DFT results

Cs₂YMn₃Cl₁₂ (#166) by r2SCAN+U+rVV10 -> volume per atom 31 Å³ per atom
Sr2H3F (Pmc21) by DFT-r2SCAN -> volume per atom 14 Å³ per atom
SrAuGe (Pmmm) by DFT-r2SCAN -> volume per atom 25 Å³ per atom
BaCu$_{2}$RhF$_{8}$ (C2/m) by r2SCAN+U -> volume per atom 14 Å³ per atom
Cs2PrSmSe4 (P2/m) by r2SCAN+rVV10 -> volume per atom 34 Å³ per atom
Na$_{2}$PbV$_{2}$O$_{7}$ (R32) by DFT-r2SCAN -> volume per atom 19 Å³ per atom
Ca$_{2}$Ir$_{4}$Ge$_{3}$Si (P$\bar{4}$m2) by DFT-r2SCAN -> volume per atom 18 Å³ per atom
Li$_{4}$DyTm$_{3}$S$_{8}$ (R$\bar{3}$m) by DFT-r2SCAN -> volume per atom 20 Å³ per atom
Pm$_{2}$UO$_{6}$ (Immm) by DFT-r2SCAN -> volume per atom 13 Å³ per atom
Ra$_{2}$CmTaO$_{6}$ (Fm$\bar{3}$m) by DFT-r2SCAN -> volume per atom 16 Å³ per atom
TiRh$_{3}$Ge$_{2}$ (P6$_{3}$/mmc) by DFT-r2SCAN -> volume per atom 14 Å³ per atom
V$_{6}$FeRu (Cmmm) by DFT-r2SCAN -> volume per atom 13 Å³ per atom
K6HgBr8 (R-3) by r2SCAN+rVV10 -> volume per atom 33 Å³ per atom
Ba$_{2}$CdBi$_{2}$ (Ibam) by r2SCAN+rVV10 -> volume per atom 39 Å³ per atom
Fr2Sr2BiSb (P4mm) by r2SCAN+rVV10 -> volume per atom 49 Å³ per atom
CsLaCoO$_{4}$ (P2$_{1}$/m) by r2SCAN+U -> volume per atom 20 Å³ per atom
CaMgAg$_{2}$ (R$\bar{3}$m) by DFT-r2SCAN -> volume per atom 23 Å³ per atom
ZrCoZnAl (F$\bar{4}$3m) by DFT-r2SCAN -> volume per atom 15 Å³ per atom
Na$_{2}$Al$_{2}$SnO$_{6}$ (P$\bar{3}$1m) by DFT-r2SCAN -> volume per atom 11 Å³ per atom
Ba$_{4}$NbAs$_{4}$ (P4$_{2}$/nmc) by r2SCAN+rVV10 -> volume per atom 34 Å³ per atom
Ca$_{2}$LaPaSe$_{6}$ (R3) by r2SCAN+rVV10 -> volume per atom 30 Å³ per atom
La$_{5}$V$_{3}$O$_{7}$Se$_{6}$ (Pmmn) by DFT-r2SCAN -> volume per atom 18 Å³ per atom; vs measured: volume = 17.71 Å³/atom (293 K, diffraction)
Zr$_{3}$PdO (Cmcm) by DFT-r2SCAN -> volume per atom 17 Å³ per atom
Sr$_{2}$PtCu (P2$_{1}$/m) by DFT-r2SCAN -> volume per atom 27 Å³ per atom
Pd$_{3}$IrSe$_{8}$ (R$\bar{3}$m) by r2SCAN+rVV10 -> volume per atom 22 Å³ per atom
KTlZrTe$_{3}$ (P2$_{1}$/m) by r2SCAN+rVV10 -> volume per atom 34 Å³ per atom
CsNaTcF$_{6}$ (P$\bar{3}$1c) by DFT-r2SCAN -> volume per atom 20 Å³ per atom
(C$_{2}$H$_{6}$OS)(CH$_{2}$Cl$_{2}$) (P$\bar{1}$) by r2SCAN+rVV10 -> volume per atom 11 Å³ per atom; vs measured: volume = 12.30 Å³/atom (167 K, diffraction)
K$_{2}$BaCd$_{2}$O$_{4}$ (C2/m) by DFT-r2SCAN -> volume per atom 20 Å³ per atom
CoRu2B2 (P4/mbm) by DFT-r2SCAN -> volume per atom 10 Å³ per atom
Sr$_{3}$Mg$_{7}$Zn$_{4}$ (C2/m) by DFT-r2SCAN -> volume per atom 25 Å³ per atom
LiEu$_{3}$SiO$_{4}$Cl$_{3}$ (Pmna) by DFT-r2SCAN -> volume per atom 18 Å³ per atom; vs measured: volume = 18.88 Å³/atom (diffraction)